Calculated properties

Na3GdBr3Cl3 (R3) / r2SCAN+rVV10 / mean atomic volume: 27.8 Å³/atom
Li4SmDy3S8 (R-3m) / r2SCAN / mean atomic volume: 20.6 Å³/atom
tetragonal Ca₂PtCu₃Ge₄ (No. 115) / r2SCAN / mean atomic volume: 17.7 Å³/atom
monoclinic AgAtCl₂ (No. 12) / r2SCAN+rVV10 / mean atomic volume: 28.0 Å³/atom
orthorhombic Y₆RhAg₅ (No. 65) / r2SCAN / mean atomic volume: 23.1 Å³/atom
orthorhombic Ba₂CuF₆ (No. 64) / r2SCAN+U / mean atomic volume: 15.1 Å³/atom [experiment: volume 15.09 Å³/atom (diffraction)]
triclinic Cu₂Fe₃Ti(PO₄)₆ (No. 1) / r2SCAN+U / mean atomic volume: 12.0 Å³/atom
tetragonal CaAgP (No. 129) / r2SCAN / mean atomic volume: 20.5 Å³/atom [experiment: CaAgP (P-62m): volume 19.93 Å³/atom (diffraction)]
triclinic AcInSn₂Br₈ (No. 2) / r2SCAN+rVV10 / mean atomic volume: 37.0 Å³/atom
monoclinic K₄CdO₃ (No. 9) / r2SCAN / mean atomic volume: 22.0 Å³/atom
Ba2IrPdIn4 (Amm2) / r2SCAN / mean atomic volume: 26.7 Å³/atom
orthorhombic Sr₄Mo₃O₁₀ (No. 71) / r2SCAN+U / mean atomic volume: 13.5 Å³/atom
trigonal Li₇In₂ (No. 164) / r2SCAN / mean atomic volume: 18.4 Å³/atom
orthorhombic Sc₅In₆ (No. 71) / r2SCAN / mean atomic volume: 23.4 Å³/atom
trigonal TlCuMnBr₆ (No. 149) / r2SCAN+U+rVV10 / mean atomic volume: 27.1 Å³/atom
monoclinic Ra₆Te₅S (No. 12) / r2SCAN+rVV10 / mean atomic volume: 45.0 Å³/atom